First-principles data

When Cu3Sn (Pmmn) is measured, the volume is 14.05 Å³/atom (diffraction). At the a learned potential, at 300 K with vibrations, on a structure that the potential relaxed and DFT didn't level, Cu3Sn (Pmmn, no. 59) shows a MLIP atomic volume at room temperature with phonon contributions of 14.24 Å³/atom.
According to r2SCAN+rVV10, averaged at 300 K, NbSe2Cl2 (C2/m, no. 12) has an avg. m_h* of 1.77 mₑ.